DFT results

gamma-titanium aluminide (space group P4/mmm) (at 4 GPa) was studied in DFT (LDA), where its calculated band gap equals 0.00 eV. Experimentally, TiAl (phase not stated) at ambient pressure has a band gap of 0 eV (metallic, no gap).
BrIK2 (space group P4/mmm) was studied in RPBE, where its calculated band gap equals 4.49 eV.
loellingite iron diarsenide was studied in DFT (LDA), where its calculated band gap equals 0.22 eV. In the lab, it shows a band gap of 0.2 eV (marcasite, single crystal, electrical resistivity).
purple plague (AuAl2) was studied in RPBE, where its calculated band gap equals 0.00 eV. In experiments on it, the band gap is 0 eV (a metal, no gap).
Within B3LYP, ScAgSe2 (space group P-3m1) (+1.5% biaxial strain in the (0001) plane, other dimensions held) is found to have a calculated band gap of 1.83 eV.
BN (boron nitride) (space group P-6m2) (-1% biaxial strain in the (0001) plane) was studied in GW (G0W0@PBE), where its calculated band gap equals 6.04 eV. In experiments on unstrained BN (P-6m2), the optical gap is 6.04 eV (deep-UV cryogenic micro-photoluminescence of the exciton).
Within DFT (LDA), Co4GeSi3 (space group R3) is found to have a calculated band gap of 0.00 eV.
Within HSE03, zinc-blende aluminum arsenide (+1.5% biaxial strain in the (110) plane, other dimensions held) is found to have a calculated band gap of 1.91 eV. Experiment gives unstrained AlAs (F-43m) a band gap of 2.16 eV.
Within r2SCAN+rVV10, TiNb2Ru3 (space group P4/mmm) is found to have a calculated band gap of 0.00 eV.
Within BLYP, moissanite-6H (silicon carbide) (+1.6% uniaxial strain along [0001], other dimensions held) is found to have a calculated band gap of 2.26 eV. As measured, unstrained SiC (6H, P63mc) has a band gap of 3.0 eV (300 K).
Within HSE06@PBE, Cd3S4Zn (space group P-43m) is found to have a calculated band gap of 2.28 eV.
Within PBE0@PBE, AlB3N4 (space group P-4m2) (-2.25% biaxial strain in the (100) plane, other dimensions held) is found to have a calculated band gap of 5.14 eV.
rock-salt SrTe (space group Fm-3m) (at 0.5 GPa) was studied in DFT-HSE06, where its calculated band gap equals 2.34 eV. In the lab, SrTe (Fm-3m) at ambient pressure shows a smallest direct gap of 3.6 eV (optical spectroscopy).
CSi7 (space group R3m) was studied in GFN1-xTB (tight binding) (remark: doubtful: so small a gap may close between the k-points), where its calculated band gap equals 0.10 eV.
P2Rh2Sr (space group I4/mmm) was studied in LDA (VWN), where its calculated band gap equals 0.00 eV.
K2PdBr4 (potassium tetrabromopalladate(II)) (space group P4/mmm) was studied in PBE0, where its calculated band gap equals 3.26 eV. In the lab, it shows an optical gap of 1.82 eV (single crystal, 8 K, optical absorption).